First-principles data

ZrCuGaSn (space group P-1) by MS-PBEl => volume 17.7 Å³/atom
Pb4CdSTe4 (space group R-3m), (0001) in-plane biaxial strain of +1.6% by HSE06 => volume 31.9 Å³/atom
baddeleyite TiO2 by LDA+U => volume 9.5 Å³/atom; vs observed: volume 8.68 Å³/atom (diffraction)
TaAgPtNi (space group I-4m2) by PET-OMat-S (machine-learned potential) => volume 15.2 Å³/atom
SrGeP2O8 (space group C2/m) by HSE06 => volume 12.3 Å³/atom; vs observed: SrGeP2O8 (C2/c): volume 12.17 Å³/atom (293 K, diffraction)
Zr2Te4SeS (space group Pm) by HSE06+D3(BJ) (remark: doubtful: the cells may differ in a second way, such as a distortion that only some of them made, so their differences needn't come from the stated change) => volume 24.8 Å³/atom
Cd8S6SeTe (space group R3m), -2% [0001] uniaxial strain by HSE06 => volume 26.8 Å³/atom
TaCo2Al (space group Fm-3m) by MACE-MPA-0 (machine-learned potential) => volume 12.9 Å³/atom
Pb3HgTe4 (space group Cmmm) by r2SCAN => volume 33.2 Å³/atom
Y4Sc2WO12 (space group P1) by HISS => volume 12.7 Å³/atom
D03 Fe3Si, -1.6% [001] uniaxial strain by HISS (remark: doubtful) => volume 12.2 Å³/atom; vs observed: unstrained Fe3Si (Fm-3m): volume 11.34 Å³/atom (diffraction)
ZnCdP4 (space group Pc) by PBEsol+D3(BJ) => volume 20.6 Å³/atom
BaCaNi (space group P2_1/m), -1% [100] uniaxial strain by GAM => volume 36.1 Å³/atom
AgInAt4 (space group I-4) by PBEsol => volume 42.4 Å³/atom
B2AsSb (space group R3m), -1.5% [1-100] uniaxial strain by PET-MAD-S 1.6 (machine-learned potential) => volume 15.7 Å³/atom
CoNi2Zn3 (space group P4/mmm) by r2SCAN => volume 11.5 Å³/atom